CsY(SeO3)2 (Pa-3, no. 205) by r²SCAN → volume 17.4 Å³/atom; vs experiment: volume 17.10 Å³/atom (298 K, diffraction)
Ca2Ga2O2Se3 (P-3m1, no. 164) by optB86b-vdW → volume 20.9 Å³/atom
BiSbO3 (Pna21, no. 33) by r²SCAN → volume 17.7 Å³/atom
CsFeO2 (I-42d, no. 122) by r²SCAN → volume 18.4 Å³/atom
Tl3Cu2Se3 (P4mm, no. 99) by r²SCAN → volume 24.6 Å³/atom
RbCu3Br2Cl2 (C2) by r²SCAN → volume 26.9 Å³/atom
ordered Ba0.5Sr0.5Tl3 (P-6m2, no. 187) by r²SCAN → volume 32.0 Å³/atom
double perovskite Ca2GaTaO6 by r²SCAN → volume 11.5 Å³/atom
KPb2Br5 (I4/mcm) by r2SCAN+rVV10 → volume 30.8 Å³/atom
BaTeO3 (P21/m, no. 11) by HSE → volume 18.9 Å³/atom; vs experiment: volume 18.76 Å³/atom (diffraction)
Ca2PdSiC6 (P-6m2, no. 187) by r²SCAN → volume 13.6 Å³/atom
K4MgGa5 (Imm2, no. 44) by r²SCAN → volume 29.0 Å³/atom
BaThN2 (P63/mmc, no. 194) by r2SCAN+rVV10 → volume 19.4 Å³/atom
NbMoO5(OH) (P1) by r²SCAN → volume 12.3 Å³/atom
K2PtH5 (P4/mmm, no. 123) by r2SCAN+rVV10 → volume 15.3 Å³/atom
Th2Zn (I4/mcm) by LDA → volume 25.0 Å³/atom; vs experiment: volume 27.33 Å³/atom (diffraction)
CuMg2O3 (C2/m, no. 12) by r²SCAN → volume 9.4 Å³/atom
TlHS (P21/m, no. 11) by HSE → volume 23.6 Å³/atom
LiPdH (Pmm2, no. 25) by r²SCAN → volume 9.9 Å³/atom
ZnAu2O4 (Fddd, no. 70) by r²SCAN → volume 13.7 Å³/atom
Bi(BF4)F2 (P21) by r2SCAN+rVV10 → volume 12.6 Å³/atom
ε-MoO3 by r2SCAN+rVV10 → volume 12.3 Å³/atom; vs experiment: MoO3 (Pnma): volume 12.69 Å³/atom (diffraction)
ordered Ta0.5Nb0.5C (P63/mmc, no. 194) by r²SCAN → volume 11.2 Å³/atom
Ba3GeTeF5 (P-3m1, no. 164) by r2SCAN+rVV10 → volume 23.2 Å³/atom